When the (110) facet of Pb₃SSeTe in I4mm, no. 107 (t_film = 9.3 Å) is calculated with DFT-LDA (remark: doubtful: it includes the strain energy of another functional's geometry), the surface energy per unit area is 0.31 J/m^2.
When WTaS₃Se in P3m1, no. 156 is calculated with DFT-LDA, the density of states within about 0.4 eV of the Fermi energy is 0.352 states/eV per atom.
When a neutral Si interstitial in Ge4Si in C2/m (30-atom cell) is calculated with GGA-PBE, the maximum host-atom displacement is 0.313 Å.
We ran rev-vdW-DF2 on Mo(Se)⁰ (site 1 of 7) in ordered NbMoS₀.₅Se₃.₅ in P3m1, no. 156 (36-atom supercell, referenced to the pure elements) and found that its defect formation enthalpy ΔH_f is 4.70 eV.
When Sc₂SbAsSe₄Te₂ in Pm, no. 6 is calculated with PET-OMAD-S+D3(BJ) (machine-learned potential), the mixing energy relative to ScSbSe₂Te and ScAsSe₂Te in the R3m structure is 2.811 meV atom⁻¹.
We ran DFT-LDA on Fe in Im3̄m, no. 229 and found that its magnetization M is 1.96 Bohr magnetons per atom. Experiment gives it a saturation moment per atom of 2.22 μB (from saturation magnetisation).
We ran PBE+D3 on Na(Mg) (next to 6 Br) in ordered MgBr₁.₅I₀.₅ in P3m1, no. 156 (site fraction 1/8) (remark: doubtful: the moment doesn't fit the electron count, so bands are partly filled on this k-mesh) and found that its net spin magnetization integrated over the cell is 0.555 μ_B and its maximum spin magnetic moment on a single atom is 0.071 μ_B.
We ran r2SCAN meta-GGA on Li(Cu) in a sheet of CuC₂N₂S₂ (site fraction 1/5) and found that its vacuum work function is 6.06 eV.
We ran r2SCAN+rVV10 on delta′-NbN and found that its density of states within about 0.2 eV of the Fermi energy is 0.176 states/eV per atom and its average Fermi velocity is 4.569 10⁵ m/s.
When Fe(Zn) in magnesium zinc oxide MgZn₂O₃ in I4̄m2, no. 119 (1-in-18 doping, with -2.4% equibiaxial strain parallel to (001)) is calculated with GGA-PBEsol, the unit-cell parameter a is 3.160 Å, the c is 14.03 Å, the mean distance between the dopant and its 4 nearest neighbours is 1.939 Å and the relative change in mean atomic volume is 0.251 %.
We ran GGA-PBEsol on Li3InGa in R3m (remark: without LO-TO splitting) and found that its highest phonon wavenumber at q = 0 (without LO–TO splitting) is 373 cm-1.
When P(S) in NbSnS₂Se₂ in P2/m, no. 10 (site fraction 1/8) is calculated with r2SCAN+rVV10 (remark: doubtful: it includes the strain energy of another functional's geometry), the substitution energy E_sub is 1.69 eV.
When N(O) in aluminum oxide Al₆O in R3̄m, no. 166 (site fraction 1/4) is calculated with SevenNet-0 (machine-learned potential), the substitution energy E_sub is 2.97 eV.
We ran LAK on the (112̄0) facet of calcium magnesium telluride CaMgTe₂ in P3m1, no. 156 (t_film = 11.8 Å) and found that its theoretical E_g (direct) is 3.005 eV.
When the (100) facet of magnesium zinc oxide Mg₅ZnO₆ in C2/m, no. 12 (t_film = 19.2 Å) is calculated with GGA-PBE, the IP is 5.04 eV.
We ran PBE0@PBE on the (11-20) surface of Ca2Cl3Br in P-6m2 (7.1 Å film) and found that its theoretical VBM–CBM gap is 6.18 eV.
When the calcium nickel zinc phosphide CaNiZnP₂ in I4̄m2, no. 119 is calculated with r2SCAN meta-GGA, the volume is 16.3 Å³ per atom.
We ran GGA-PBE on the (010) facet of CaAg intermetallic in Cmcm, no. 63 (t_film = 17.1 Å) (remark: doubtful) and found that its surface energy per unit area is 0.55 J/m^2.
We ran rev-vdW-DF2 on the copper tin oxide CuSn₃O₄ in I4mm, no. 107 and found that its theoretical VBM–CBM gap is 0.00 eV.
When CdZn₅S₄Se₂ in P3m1, no. 156 is calculated with GGA-PBE, the unit-cell parameter a is 3.969 Å and the c is 19.56 Å.
When VNiSi in F-43m is calculated with GGA-PBE, the unit-cell parameter a is 5.481 Å, the ρ_calc is 5.554 g/cm³, the average nearest-neighbor distance is 2.374 Å and the shortest interatomic distance is 2.374 Å.
We ran MACE-MPA-0 (machine-learned potential) on V(Cu)⁰ in delafossite LaCuO₂ (32-atom supercell, referenced to the pure elements) and found that its defect formation enthalpy ΔH_f is 0.67 eV.
When ordered In₀.₅Ga₀.₅AlO₃ in R3, no. 146 is calculated with GGA-PBE (remark: doubtful: it includes the strain energy of another functional's geometry), the E_form is -2.23 eV/atom.
We ran GGA-PBEsol on V(Ga)⁰ in GaAl₆ intermetallic in C2/m, no. 12 (cell size N_atoms = 35) and found that its mean outward displacement of first-shell atoms from the defect site is -0.065 Å and its maximum host-atom displacement is 0.167 Å.
We ran GGA-PBE on the (100) facet of titanium vanadium oxide TiVO₄ in Cmmm, no. 65 (t_film = 13.0 Å) and found that its vacuum work function is 5.60 eV.
We ran GGA-PBE on P(W)⁰ in tantalum niobium tungsten phosphide TaNbWP₃ in P3m1, no. 156 (24-atom supercell, referenced to the pure elements) and found that its defect formation enthalpy ΔH_f is 3.07 eV.
When InSb-I is calculated with vdW-DF-C09, the volume is 35.3 Å³ per atom. In the lab, it shows a volume of 33.98 Å³/atom (diffraction).
When Liᵢ⁰ in yttrium scandium aluminum nitride YScAlN₃ in P3m1, no. 156 (cell size N_atoms = 24) is calculated with DFT-LDA, the maximum host-atom displacement is 0.220 Å.
When V(C)⁰ in HfZr₂CN₂ in Immm, no. 71 (cell size N_atoms = 30) is calculated with GGA-PBE, the density of states within about 0.4 eV of the Fermi energy is 0.286 states/eV per atom.
We ran PET-OMAD-S (machine-learned potential) on ordered GaP₀.₂₅As₀.₇₅ in Amm2, no. 38 and found that its volume is 22.0 Å³ per atom.
When Pb(In) in a sheet of ordered In₀.₅Ga₀.₅Se (site fraction 1/8) is calculated with r2SCAN+rVV10 (remark: doubtful), the IP is 4.96 eV.
When Zr₄PtZn intermetallic in C2/m, no. 12 is calculated with GGA-PBE (remark: doubtful: it includes the strain energy of another functional's geometry), the E_form is -0.44 eV/atom.